1. Sr6Te5Se (C2/m): MACE-MPA-0 (machine-learned potential) ΔE$_{f}$ -1.81 eV/atom
2. BaCaCoN$_{2}$ (C2/m, No. 12): DFT-r2SCAN (remark: doubtful) ΔE$_{f}$ -0.67 eV/atom
3. Sc4SbTeSe2 (P2/m): DFT-r2SCAN ΔE$_{f}$ -1.52 eV/atom
4. NaHF2 (Pnnm): DFT-r2SCAN ΔE$_{f}$ -2.41 eV/atom; vs measured: NaHF2 (R-3m): formation enthalpy = -920.5 kJ/mol (298.15 K, evaluated thermochemical table)
5. LaBiO$_{2}$Se (P2$_{1}$/m, No. 11): LAK (remark: doubtful: it includes the strain energy of another functional's geometry) ΔE$_{f}$ -2.24 eV/atom
6. Sc6TeSe (Amm2): DFT-r2SCAN ΔE$_{f}$ -0.80 eV/atom
7. Hf$_{4}$Zr$_{4}$C$_{4}$N (C2/m, No. 12): DFT-r2SCAN ΔE$_{f}$ -1.05 eV/atom
8. Li$_{4}$Ba$_{2}$Cd$_{4}$SiGe$_{3}$ (Cm, No. 8): OFR2 (remark: doubtful: it includes the strain energy of another functional's geometry) ΔE$_{f}$ -0.42 eV/atom
9. LuPd4 (I4/m): BEEF-vdW (remark: doubtful: it includes the strain energy of another functional's geometry) ΔE$_{f}$ -0.65 eV/atom
10. WCu$_{5}$PtNi (I4mm, No. 107): DFT-r2SCAN (remark: doubtful: it includes the strain energy of another functional's geometry) ΔE$_{f}$ 0.21 eV/atom
11. ScZrN$_{2}$ (R$\bar{3}$m, No. 166): DFT-r2SCAN ΔE$_{f}$ -2.11 eV/atom
12. SrAuBi$_{2}$ (P4/nmm, No. 129): DFT-PBEsol ΔE$_{f}$ -0.51 eV/atom
13. PtSbAs (P2$_{1}$3, No. 198): PET-MAD-S 1.6 (machine-learned potential) ΔE$_{f}$ -0.54 eV/atom
14. CoAuSn$_{4}$ (R$\bar{3}$m, No. 166): SevenNet-0 (machine-learned potential) ΔE$_{f}$ -0.15 eV/atom
15. Ti$_{3}$MoCo$_{2}$Si$_{3}$ (Amm2, No. 38): DFT-PBEsol ΔE$_{f}$ -0.80 eV/atom
16. SrSbO3 (C2/m): DFT-r2SCAN ΔE$_{f}$ -2.26 eV/atom
17. Cu$_{2}$NiAlTe$_{4}$ (I$\bar{4}$2m, No. 121): PET-OMat-S (machine-learned potential) ΔE$_{f}$ -0.18 eV/atom
18. Zr$_{3}$GaO (Cmcm, No. 63): DFT-HSE06 (remark: doubtful: it includes the strain energy of another functional's geometry) ΔE$_{f}$ -1.45 eV/atom
19. Fe3Si4 (C2/m): DFT-PBEsol ΔE$_{f}$ -0.33 eV/atom
20. Ba4Cu4TeSSe4 (P-1, No. 2): DFT (LDA) (remark: doubtful: it includes the strain energy of another functional's geometry) ΔE$_{f}$ -1.13 eV/atom
21. BaRhAg$_{2}$In$_{4}$ (R$\bar{3}$m, No. 166): PET-OMat-S (machine-learned potential) ΔE$_{f}$ -0.26 eV/atom
22. YCoSn (Pnma, No. 62): DFT (LDA) (remark: doubtful: it includes the strain energy of another functional's geometry) ΔE$_{f}$ -0.49 eV/atom
23. TaO2 (I41/a): DFT-r2SCAN ΔE$_{f}$ -2.85 eV/atom
24. ScGaN2 (R-3m): DFT-PBEsol ΔE$_{f}$ -1.10 eV/atom